r2SCAN meta-GGA run on MnAu4 (I4/m, No. 87) finished: density = 16.43 g/cm³, mean distance to the nearest neighbour = 2.850 Å, lattice constant a = 6.521 Å, lattice constant c = 4.007 Å, mean distance from the Mn site to its 12 nearest neighbours = 2.878 Å; vs experimental value: density 16.7 g/cm³ (ordered tetragonal), a = 6.459, c = 4.042 Å (tetragonal Ni4Mo-type, X-ray diffraction)
r2SCAN meta-GGA run on GeRu2O6 (P-31m, No. 162) finished: density = 6.989 g/cm³, mean distance to the nearest neighbour = 1.909 Å, lattice constant a = 4.784 Å, lattice constant c = 4.445 Å, mean distance from the Ge site to its 6 nearest neighbours = 1.887 Å
r2SCAN meta-GGA run on HfNbGe2 (R-3m) finished: density = 9.171 g/cm³, mean distance to the nearest neighbour = 2.648 Å, lattice constant a = 3.749 Å, lattice constant c = 18.59 Å, mean distance from the Nb site to its 6 nearest neighbours = 2.633 Å
DFT (PBEsol) run on Pt3Pd3Ag3CdIn2 (Cmm2, No. 35) finished: density = 13.38 g/cm³, mean distance to the nearest neighbour = 2.768 Å, lattice constant a = 4.204 Å, lattice constant b = 12.64 Å, lattice constant c = 7.335 Å, mean distance from the Cd site to its 12 nearest neighbours = 2.841 Å
HSE06 hybrid DFT run on CdPbSe2 (Pmc21) finished: density = 5.918 g/cm³, mean distance to the nearest neighbour = 2.703 Å, lattice constant a = 4.361 Å, lattice constant b = 9.200 Å, lattice constant c = 6.680 Å, mean distance from the Pb site to its 4 nearest neighbours = 3.011 Å
r2SCAN meta-GGA run on RuRh2Ag (P3m1, No. 156) finished: density = 11.85 g/cm³, mean distance to the nearest neighbour = 2.646 Å, lattice constant a = 2.724 Å, lattice constant c = 9.050 Å, mean distance from the Rh site to its 12 nearest neighbours = 2.716 Å
DFT (PBEsol) run on AgAlC4P2N2 (Cmm2, No. 35) finished: density = 1.674 g/cm³, mean distance to the nearest neighbour = 1.496 Å, lattice constant a = 8.537 Å, lattice constant b = 9.809 Å, lattice constant c = 6.463 Å, mean distance from the Al site to its 4 nearest neighbours = 1.967 Å
r2SCAN meta-GGA run on Ga2Al2N3Sb (Cmm2, No. 35) finished: density = 5.100 g/cm³, mean distance to the nearest neighbour = 2.050 Å, lattice constant a = 6.751 Å, lattice constant b = 7.052 Å, lattice constant c = 4.885 Å, mean distance from the Sb site to its 4 nearest neighbours = 2.432 Å
r2SCAN meta-GGA run on HfZr2In9 (Fmmm) finished: density = 8.664 g/cm³, mean distance to the nearest neighbour = 3.002 Å, lattice constant a = 6.005 Å, lattice constant b = 9.868 Å, lattice constant c = 18.04 Å, mean distance from Zr to its 12 nearest neighbours = 3.173 Å
r2SCAN meta-GGA run on CaI2 (calcium diiodide) (P42/mnm, No. 136) finished: density = 3.789 g/cm³, mean distance to the nearest neighbour = 3.134 Å, lattice constant a = 7.429 Å, lattice constant c = 4.667 Å, mean distance from the I site to its 3 nearest neighbours = 3.143 Å; vs experimental value: CaI2 (P-3m1): density 3.96 g/cm³ (288 to 298 K)
r2SCAN meta-GGA run on ordered PbGe0.75Sn0.25 (P3m1, No. 156) finished: density = 7.215 g/cm³, mean distance to the nearest neighbour = 2.725 Å, lattice constant a = 4.502 Å, lattice constant c = 15.28 Å, mean distance from the Pb site to its 4 nearest neighbours = 2.881 Å
r2SCAN meta-GGA run on ordered PbS0.5Se0.25Te0.25 (I-42m, No. 121) finished: density = 5.766 g/cm³, mean distance to the nearest neighbour = 2.908 Å, lattice constant a = 6.885 Å, lattice constant c = 13.36 Å, mean distance from the Pb site to its 4 nearest neighbours = 2.957 Å